Calculated properties

At the HSE06 level, TlCuPSe₃ (P2₁/c, no. 14) shows a calculated band gap of 2.3 eV.
According to HSE06, Ca₃Al₂O₆ (R3̄, no. 148) has a calculated band gap of 5.2 eV.
At the r2SCAN level, Sc₅ZrN₄ (C2/m, no. 12) shows a calculated band gap of 0.0 eV.
At the HSE06+D3 level, Pb₂Sb₂Te₄S (P3̄m1, no. 164) shows a calculated band gap of 0.4 eV.
According to HSE06, SrLaCuS₃ (Pnma, no. 62) has a calculated band gap of 2.0 eV. In the lab, SrLaCuS3 (alloy, Pnma) shows a band gap of 1.86 eV (diffuse reflectance).
According to HSE06, ScIn2S4 (C2/m) has a calculated band gap of 2.5 eV.
According to HSE06, alpha-CsReO₄ (I4₁/amd, no. 141) has a calculated band gap of 5.9 eV.
According to vdW-DF3-opt2, La₄Ir₂I₃ (P3̄m1, no. 164) has a calculated band gap of 0.0 eV.